DFT results

PET-OMat-S (machine-learned potential) predicts that RuAu3 in Pm-3m, No. 221 (fixed RuPt3 cell) (remark: without LO-TO splitting) has a highest phonon wavenumber at q = 0 (without LO–TO splitting) of 213 cm^-1.
PET-OMat-S (machine-learned potential) predicts that C15 TaV2 in Fd-3m (-1% uniaxial strain along [110]) (remark: without LO-TO splitting) has a highest phonon wavenumber at q = 0 (without LO–TO splitting) of 351 cm^-1.
optB88-vdW gives HfTiSe2Te2 in P2/m (remark: without LO-TO splitting) a highest phonon wavenumber at q = 0 (without LO–TO splitting) of 232 cm^-1.
Experimentally, ZrSiO4 (I41/amd) has a highest zone-centre phonon of 1008 cm⁻¹ (zircon, tetragonal, Raman spectroscopy). r2SCAN+D3(BJ) gives ZrSiO4 in I41/amd (remark: without LO-TO splitting) a highest phonon wavenumber at q = 0 (without LO–TO splitting) of 1020 cm^-1.